Calculations on Ba3 O9 Pb1 Sn2 (P-3m1) with hybrid DFT (HSE06) yield a calculated smallest direct gap of 1.671 eV.
Calculations on Cs1 H1 I2 (I4/mcm) ([100] axis strained by -1.5%, remaining dimensions unchanged) with DFT (LDA) yield an electron effective mass of 0.70 electron masses.
Calculations on burnt lime (CaO) (Pm-3m) with DFT (LDA) yield a hole mass (harmonic mean over directions) of 0.716 m_e.
Calculations on Bi1 Hg1 Na1 Sr1 (F-43m) (-1.5% (001) biaxial strain) with DFT (r2SCAN) yield an electron effective mass of 0.20 electron masses.
With DFT (PBEsol), we obtain for ordered Hf0.75Zr0.25O2 (P-4m2) (-3% (110) biaxial strain) a strain normal to the (110) plane of 1.223 %.
Calculations on Be2 Hg1 Se5 Zn2 (R3m) ([11-20] axis strained by +1.5%, remaining dimensions unchanged) with DFT (PBEsol) yield an electron effective mass of 0.11 electron masses.
With DFT (PBEsol), we obtain for As4 B1 Cs6 Ga1 (C2) (remark: doubtful) a hole mass (harmonic mean over directions) of 2.096 m_e.
Calculations on V (Im-3m) (+0.75% uniaxial strain along [111]) with rSCAN yield a density of states within about 0.2 eV of the Fermi level of 1.662 states/eV per atom and a mean Fermi velocity of 4.140 10⁵ m/s.
Calculations on Hf2TiS5Se (P3m1) (on the lattice of Hf2SnS5Se) with N12-SX yield an onset of strong absorption (10 per μm) of 2.209 eV, a reflectance at 589 nm of 30.50 %, a refractive index at 589 nm of 3.421, an extinction coefficient at 589 nm of 0.380, a refractive index at 193 nm of 2.285 and an extinction coefficient at 193 nm of 1.521.
Calculations on Al3 Co2 Fe1 (I4/mmm) with DFT (PBEsol) yield a bulk modulus of 195 GPa.
With HSE06+D3, we obtain for C2 Cl4 N3 P1 (Cmcm) (-0.5% (001) biaxial strain) a lattice constant a of 7.248 Å, a lattice constant b of 12.81 Å, a lattice constant c of 8.779 Å, a density of 1.946 g/cm³, a mean distance to the nearest neighbour of 1.553 Å and a shortest distance from P to its first shell of neighbours of 1.608 Å.
With DFT (r2SCAN), we obtain for VAu2 (Cmcm) (+1.2% biaxial strain in the (010) plane) a volume of 17.0 Å³ per atom. Experiment gives unstrained VAu2 (Cmcm) a volume of 15.93 Å³/atom (diffraction).